- monoclinic Cu2HgSnSe2STe [Cm]: DFT (PBEsol) longitudinal acoustic velocity (polycrystalline average) 3.735 km s⁻¹, polycrystalline shear wave velocity 1.815 km s⁻¹, Debye temperature from elastic wave velocities 209.1 K
- tetragonal In5N4Sb [I-4]: r2SCAN meta-GGA calculated band gap 0.00 eV
- AsTe [I4/mmm]: DFT (PBEsol) calculated band gap 0.00 eV
- CaPdAuAg [I-4m2]: PET-MAD-S 1.6 (machine-learned potential) single-crystal elastic constant C44 43.09 GPa, Hill-averaged Poisson ratio 0.366, longitudinal acoustic velocity (polycrystalline average) 3.386 km s⁻¹, polycrystalline shear wave velocity 1.557 km s⁻¹, Debye temperature from elastic wave velocities 196.5 K
- MgAl2O4 [Cmcm], +1% uniaxial strain along [001]: r2SCAN meta-GGA longest Mg bond length in the first coordination shell 2.202 Å, average strain perpendicular to the loading direction -0.207 %
- tetragonal CaGaAlTe4 [P4/nbm]: DFT (PBEsol) Debye temperature from elastic wave velocities 195.3 K
- Nb3CN2 [Amm2]: PBEsol+DMFT largest paramagnetic-state d-shell local moment at long times 0.063 μ_B, largest instantaneous d-shell magnetic moment 1.630 μ_B, quasiparticle mass enhancement factor m*/m_b 1.064
- monoclinic N2S3O2 [C2/c], at p = 4 GPa: r2SCAN+D3(BJ) longest S bond length in the first coordination shell 1.628 Å, volume strain ε_V -16.30 %
- rhombohedral ScCd3AlO6 [R3m]: MACE-MPA-0 (machine-learned potential) single-crystal elastic constant C44 17.35 GPa, Hill-averaged Poisson ratio 0.389, longitudinal acoustic velocity (polycrystalline average) 5.457 km s⁻¹, polycrystalline shear wave velocity 2.324 km s⁻¹, Debye temperature from elastic wave velocities 326.3 K
- trigonal MgSc2GeO6 [P-3m1], -1.6% biaxial strain parallel to (0001): DFT-LDA strain energy 3.764 meV/atom, mean in-plane stress σ_∥ (positive = tensile) -3.361 GPa
- trigonal KCaBiI6 [P312], -0.8% biaxial strain parallel to (0001): DD-RSH-CAM calculated E_g (direct) 4.566 eV
- Cs3Rb5Se4 [Pm]: r2SCAN meta-GGA ΔH_f -1.25 eV per atom
- orthorhombic ordered Hg0.4Cd0.6S0.4Te0.6 [Imm2]: DFT-LDA ΔH_f -0.34 eV per atom
- tetragonal SrPbN2 [I-42d]: GLLB-SC reciprocal of the direction-averaged inverse hole effective mass 0.858 m0
- tetragonal Ru2PtGa4 [I4/mmm]: DFT (PBEsol) mean atomic volume 15.1 A^3/atom
- tetragonal BaMnGe [P4/nmm]: DFT (PBEsol) length of lattice vector a 4.005 Å, c 10.13 Å, density ρ 5.415 g/cm3, avg. NN distance r_NN 2.709 Å, shortest Ba–neighbor distance in the first coordination shell 3.287 Å, longest Ba bond length in the first coordination shell 3.287 Å; vs observed: a = 4.521, c = 7.906 Å (diffraction)
- n = 2 Ruddlesden–Popper Sr3Ti2O7, -1.6% biaxial strain parallel to (001): r2SCAN meta-GGA min. optical phonon freq. at Γ (imag. as negative) 96.78 cm-1, ⟨ε_∞⟩ 4.921, long-wavelength index of refraction (isotropic average) 2.218, birefringence n_∥ − n_⊥ relative to the optic axis -0.063; vs observed: unstrained Sr3Ti2O7 (I4/mmm): electronic permittivity = 4.7 (powder, infrared reflectivity fit)
- orthorhombic ordered Rh2Ga0.5Al0.5Sn [Pmmm]: HSE12s mean atomic volume 14.9 A^3/atom
- orthorhombic HfIrCu [Cmcm]: DFT (PBEsol) K_0 201 GPa
- monoclinic LaYSeS [Cm]: DFT (PBEsol) electronic DOS in a window of about ±0.4 eV centered on the Fermi energy 0.464 states/eV per atom
- tetragonal ordered Ga0.25Al0.75N [P-4m2], (100) plane strained biaxially by +2%, remaining dimensions unchanged: PET-OMat-S (machine-learned potential) strain energy 12.31 meV/atom, mean in-plane stress σ_∥ (positive = tensile) 8.616 GPa
- rhombohedral ordered Ga0.2Al0.8Sb0.6As0.4 [R3m]: r2SCAN meta-GGA (remark: doubtful: the gap is so narrow that the bands may be inverted) conduction-band effective mass 0.09 m0
- monoclinic SnPbGe7Si [Cm]: PET-OMAD-S (machine-learned potential) K_0 56 GPa
- tetragonal KLi2SeCl [I4mm]: SCAN+rVV10 mean atomic volume 22.4 A^3/atom